DFT results

We ran PBE on FeCuIr4Se8 (space group F-43m) (-0.5% uniaxial strain along [001]) (remark: not the ground state) and found that its volume is 20 Å3/atom.

We ran PBEsol on Magnéli phase V₅O₉ (space group P-1, No. 2) and found that its total magnetic moment per atom is 0.5 μB/atom.

When strontium tungstate (SrWO₄) (space group I4₁/amd, No. 141) is calculated with PBE, the formation energy is -2.7 eV/atom. In experiments on SrWO4 (tetragonal, I41/a), the formation enthalpy is -1639.7 kJ/mol (298 K).

We ran LDA on TaRhCo₂ (space group P4/mmm, No. 123) and found that its electronic density of states near the Fermi level (within about 0.2 eV) is 0.853 states/eV per atom and its ⟨vF⟩ is 3.171 10⁵ m/s.

When SiGe₃C₄ (space group P-43m, No. 215) (ε_[001] = +2%, uniaxial) is calculated with AM05, the reciprocal of the direction-averaged inverse hole effective mass is 0.474 mₑ.

When CuPt-ordered In₂AsSb is calculated with PBE+SOC (remark: doubtful), the electronic density of states near the Fermi level (within about 0.2 eV) is 0.035 states/eV per atom.

When NaCl-type tin monosulfide is calculated with optB88-vdW, the shear modulus (VRH average) is 34.35 GPa, the VRH Young's modulus is 85.89 GPa, the elastic constant C11 is 138.3 GPa, the elastic constant C12 is 16.74 GPa, the elastic constant C44 is 22.99 GPa and the νH is 0.250. Experimentally, SnS (Pnma) has a shear modulus of 23.11 GPa (polycrystal, 97% dense, ultrasonic speeds), a Young's modulus of 39.6 GPa (ultrasonic pulse echo) and a Poisson's ratio of 0.37 (ultrasonic pulse echo).

We ran PBE on Ba₂ZrPbO₆ (space group P4/mmm, No. 123) (remark: doubtful) and found that its reciprocal of the direction-averaged inverse hole effective mass is 1.436 mₑ.

When InGaAl2O6 (space group R3) (+2% uniaxial strain along [0001]) is calculated with HSE06@PBE, the calculated minimum vertical band gap is 5.069 eV.

When InBGaAl2P5 (space group R3m) is calculated with PBEsol, the calculated band gap Eg is 0.2 eV.

We ran PBEsol+U on HfZrTi₂O₈ (space group C222, No. 21) and found that its volume is 13 Å3/atom.

We ran r2SCAN on Ba₂BiTaO₆ (space group Pmm2, No. 25) (with the lattice vectors of Pb₂BiTaO₆) and found that its conduction-band effective mass is 1.00 mₑ.